DFT results

At the HISS level, rubidium zinc fluoride (Rb2ZnF6) in Fm-3m (remark: doubtful: a missing or small moment may come from starting with too little spin, or none) shows a calculated energy band gap of 0.00 eV.
According to LDA, TaV2Mn intermetallic in Immm has a formation enthalpy of -0.14 eV per atom.
According to mBJ, cesium rubidium iridium sulfide (CsRb2Ir3S6) in Cm has a calculated minimum vertical band gap of 2.092 eV.
At the r²SCAN level, Ta5V intermetallic in P4/mmm shows a lattice constant a of 3.254 Å, a c of 9.804 Å, a volumetric mass density of 15.29 g cm⁻³, a mean nearest-neighbour distance of 2.803 Å, a shortest Ta–neighbor distance in the first coordination shell of 2.757 Å and a largest Ta–ligand distance in the first coordination shell of 3.383 Å.
At the GGA-PBEsol level, CaGa3Al intermetallic in I4mm shows a formation enthalpy of -0.34 eV per atom.
According to HISS, L12 Ni3Fe in Pm-3m has a frequency of the lowest Γ-point optical mode (negative values denote imaginary frequencies) of 218.3 cm-1.
At the vdW-DF3-opt1 level, Nb4Cr intermetallic in R-3m shows a calculated energy band gap of 0.00 eV.
According to GGA-PBEsol, In2GeI4 in C2/m has a volume of 35.5 Å3/atom.
According to HISS, MgLaZn2In in I-4m2 has a density of states within about 0.2 eV of the Fermi energy of 0.443 states/eV per atom.
According to HSE06+BSE, lithium silver indium chloride (LiAgInCl3) in Imm2 has an E_b^exc of the direct-exciton ground state of 0.673 eV and a real part of the complex refractive index at 589 nm with excitonic effects of 2.299.
At the r²SCAN level, In2Al2GaP4As in Imm2 shows a lattice constant a of 4.013 Å, a lattice parameter b of 20.02 Å, a c of 5.692 Å, a volumetric mass density of 4.010 g cm⁻³ and a mean nearest-neighbour distance of 2.412 Å.
At the HISS level, barium copper oxide (Ba2CuO3) in Immm (remark: without LO-TO splitting) shows an ω_max(Γ) of 483 cm-1.
At the LDA level, rubidium potassium phosphide (RbK2P) in Fm-3m shows a volume of 29.2 Å3/atom.
According to rVV10, LaIBr2 in Cmc21 has a bulk elastic modulus of 23 GPa.
At the r²SCAN+D4 level, Ga3AlPSb3 in Cm (+1% (010) biaxial strain) shows an energy difference ΔE with respect to the unstrained lattice of 2.211 meV per atom and a mean in-plane stress σ_∥ (positive = tensile) of 1.331 GPa.
At the HSE06+D3(BJ) level, VF5 in Cc (at 0.5 GPa) shows a calculated energy band gap of 5.43 eV.
According to LDA, titanium zinc germanide (Ti2ZnGe3) in Amm2 (+2% (100) biaxial strain, out-of-plane dimension fixed) has a density of states within about 0.2 eV of the Fermi energy of 0.534 states/eV per atom.
According to r²SCAN, Al6NP4As in P3m1 has a volume of 19.1 Å3/atom.
According to GGA-PBEsol, ordered Rb2Te0.5Se0.5 in P4/mmm has a frequency of the lowest Γ-point optical mode (negative values denote imaginary frequencies) of 47.97 cm-1, a direction-averaged optical dielectric constant of 3.478, a mean long-wavelength refractive index of 1.865 and a n_e − n_o of 0.004.
At the r²SCAN level, TaPd2 intermetallic in Immm (+3.6% (001) biaxial strain, out-of-plane dimension fixed) shows a mean nearest-neighbour distance of 2.804 Å, a shortest Ta–neighbor distance in the first coordination shell of 2.825 Å and a largest Ta–ligand distance in the first coordination shell of 2.977 Å.
As measured, LaCuOS (P4/nmm) has a band gap of 3.1 eV. According to evGW@r²SCAN, LaCuOS in P4/nmm has a calculated energy band gap of 3.32 eV.
According to r²SCAN, ordered Ge2.5Si1.5C3 in Cm has a lattice constant a of 23.76 Å, a lattice parameter b of 3.238 Å, a c of 4.747 Å, a volumetric mass density of 4.817 g cm⁻³, a mean nearest-neighbour distance of 1.831 Å and a cell angle beta (conventional cell) of 101.2 deg.
At the G0W0+BSE level, Rb2La2SSe3 in P3m1 (remark: doubtful) shows an E_b^exc of the direct-exciton ground state of 0.522 eV, an E_X (lowest bright state) of 3.403 eV and a real part of the complex refractive index at 589 nm with excitonic effects of 2.363.
According to GGA-PBEsol, CaCoMnGe2 in I-4m2 (+1% biaxial strain in the (001) plane) has a volume of 16.4 Å3/atom.
According to r²SCAN, ordered Sn0.5Ge0.5Pb2 in P3m1 has a calculated energy band gap of 0.00 eV.
At the r²SCAN level, PtGeTe in Pmn21 shows a volumetric mass density of 10.12 g cm⁻³, a mean nearest-neighbour distance of 2.557 Å, a lattice constant a of 3.958 Å, a lattice parameter b of 5.206 Å, a c of 6.297 Å and a mean distance between the platinum site and the 6 closest atoms of 2.611 Å.
According to PET-OMAD-S (machine-learned potential), HfZrN2O in I4mm has an elastic stiffness c44 of 18.46 GPa, a ν_H of 0.385, a v_L (polycrystal) of 5.920 km/s, a transverse sound velocity v_t of the polycrystalline aggregate of 2.558 km/s and a Debye temperature derived from elastic moduli of 333.0 K.
According to PET-OMat-S (machine-learned potential), silver indium tin antimonide (Ag2InSnSb2) in R3m has a frequency of the lowest Γ-point optical mode (negative values denote imaginary frequencies) of 25.94 cm-1.
According to TM, lithium aluminum carbide (LiAlC) in F-43m has a calculated energy band gap of 0.74 eV.
According to r²SCAN, CaZnGe in P4/nmm (on the lattice of CaZnSn) (remark: doubtful) has a 300 K lattice-scattering resistivity in the basal plane of 57.84 μΩ-cm, a phonon-induced electrical resistivity in the c direction at 300 K of 590.5 μΩ-cm, an electron-phonon coupling constant λ of 0.283 and a mean free path l_e of conduction electrons at 300 K of 8.706 nm.
At the vdW-DF-C09 level, Ti4Mn intermetallic in I4/m shows a calculated energy band gap of 0.00 eV.
At the PET-OMat-S (machine-learned potential) level, Li2BeSiTe4 in I-4 (pressure: 4 GPa) shows a volume of 25.1 Å3/atom.